PrCuSb2 (P4/nmm): theory against experiment

Net moment. Calculations give 0.489 μB/atom with PBEsol+SOC, 0.492 μB/atom with HSE06, 0.538 μB/atom with r2SCAN, 0.506 μB/atom with PBEsol, 0.501 μB/atom with rVV10+U and 0.494 μB/atom with LDA (VWN). In the lab it is 0.35 μB (saturation moment per atom, layered tetragonal, single crystal, in a saturating field, along c, 3 K, SQUID magnetisation).

Lattice constant a. Calculations give 4.316 Å with PBEsol. Measurements give 4.306 Å (diffraction).

Lattice constant c. Calculations give 9.747 Å with PBEsol. Experiment gives 10.164 Å (diffraction).